Simulation summary

Sc8HfP6 (R-3), pressurized to 1.5 GPa by PBEsol => average volume per atom 19 Å3/atom
La2Ru2CPb2 (C2/m), pressurized to 1 GPa by PET-OMat-S (machine-learned potential) => average volume per atom 23 Å3/atom
HfIrAu (Cmcm) by PBEsol => average volume per atom 17 Å3/atom
β-MoGe2 (I4/mmm) by HSE06 => average volume per atom 15 Å3/atom [lab value: MoGe2 (Pnma): volume = 15.65 Å³/atom (diffraction)]
Ba2LuBiO6 (C2/m) by MACE-MPA-0 (machine-learned potential) => average volume per atom 16 Å3/atom
CoPd2Ni3GeSi5 (Pmm2) by PBEsol => average volume per atom 12 Å3/atom
TaCo2Al5 (I4/mmm), pressurized to 6 GPa by optB86b-vdW => average volume per atom 13 Å3/atom
ordered In0.375Ga0.625P0.875Sb0.125 (Pm) by PBEsol => average volume per atom 23 Å3/atom
YHfFe2CGe2 (Cm) by PBEsol => average volume per atom 15 Å3/atom
In2Ge2S7 (Fd-3m), pressurized to 8 GPa by SOGGA => average volume per atom 18 Å3/atom
C15b MgLaNi4, -1.5% equibiaxial strain in (001) by PET-OMAD-S (machine-learned potential) => average volume per atom 14 Å3/atom
ordered SiAs0.5P0.5 (Amm2) by PET-MAD-S 1.6 (machine-learned potential) => average volume per atom 17 Å3/atom
Hf6RhSn2 (P-62m) by PBEsol => average volume per atom 21 Å3/atom
Cr3Ru (Cmcm) by PBEsol (remark: doubtful) => average volume per atom 12 Å3/atom
Ca2RuO4 (Cmce) by PBEsol (remark: doubtful) => average volume per atom 12 Å3/atom [lab value: Ca2RuO4 (Pbca): volume = 12.69 Å³/atom (diffraction)]
LiSb3O4Cl2 (Amm2) by PBEsol => average volume per atom 16 Å3/atom
HfPd4In3 (R-3m) by r2SCAN => average volume per atom 18 Å3/atom
AgScInAl (Pmmm), -1.5% uniaxial strain parallel to [010] by r2SCAN => average volume per atom 19 Å3/atom
Ta2Se5 (Pmmn), -3% equibiaxial strain in (001) by rVV10 => average volume per atom 32 Å3/atom
GaBNSb (P3m1), pressurized to 3 GPa by rev-vdW-DF2 => average volume per atom 15 Å3/atom
Ag2Co8Ni (C2/m) by PET-OMat-S (machine-learned potential) => average volume per atom 12 Å3/atom
MgCo2AsP (Fmm2), I4mm order by PET-OMat-S (machine-learned potential) => average volume per atom 14 Å3/atom
Li3AgI4 (Fmm2) by MACE-MPA-0 (machine-learned potential) => average volume per atom 35 Å3/atom
C4H6Se (C2/c) by rVV10 => average volume per atom 11 Å3/atom